DFT results

spinel CdAl₂O₄ (Fd-3m) by r²SCAN -> calculated least direct gap 3.41 eV
K₂Pd₃Te₄ (Fmmm) by HSE -> calculated least direct gap 1.03 eV
ordered Hf₀.₇₅Ti₀.₂₅O₂ (Fmm2) by r2SCANh -> calculated least direct gap 4.99 eV, density 9.09 g/cm³, energy above competing phases 36 meV/atom
ZnGaSbTe (Pmm2) by HSE -> calculated least direct gap 1.31 eV
Si₂H₃F₅ (R3m) by r2SCAN+D4 -> calculated least direct gap 7.08 eV
CuInTeS (I2₁2₁2₁) by HSE -> calculated least direct gap 0.81 eV
K2NbO3F (I4mm) by HSE -> calculated least direct gap 3.97 eV
MnPCl₇ (P6₃) by r2SCAN+U -> calculated least direct gap 2.07 eV
Bi₂CoMnO₆ (P2₁/c) by r2SCAN+U -> calculated least direct gap 1.21 eV
LaS₂ (Pnma) by HSE -> calculated least direct gap 1.89 eV
Rb₂LiAlF₆ (P-3m1) by HSE -> calculated least direct gap 9.11 eV, density 3.47 g/cm³
AgFeS₂ (I-42d) by HSE -> calculated least direct gap 2.12 eV
CuPS₃ (C222₁) by r2SCANh -> calculated least direct gap 2.26 eV, density 3.18 g/cm³, energy above competing phases 6 meV/atom; vs experiment: CuPS3 (P42/mnm): band gap 2.2 eV (298 K, UV-vis diffuse reflectance)
ZrRhAs (F-43m) by HSE -> calculated least direct gap 1.98 eV
Li₄Mg₃HgAs₄ (P-43m) by HSE -> calculated least direct gap 1.41 eV
NaMnO₄ (C2/m) by GGA-PBE -> calculated least direct gap 2.15 eV